{"compound": "triclinic BiO₄Ta", "system": "palladium dopant on a tantalum site (site 1 of 2), 1 in 4", "method": "DFT-PBEsol", "remark": "doubtful: the moment doesn't fit the electron count, so bands are partly filled on this k-mesh", "calculated largest energy gap near the Fermi level [eV]": 1.020, "calculated energy gap between occupied and unoccupied states [eV]": 0.000, "observed": "undoped BiO4Ta (P-1): band gap = 3.06 eV (powder, UV-vis diffuse reflectance)"}
{"compound": "monoclinic O₃PdTe", "space_group": "P2₁/m", "system": "two-dimensional structure, 1 layer", "method": "DFT-PBEsol", "EA [eV]": 3.52}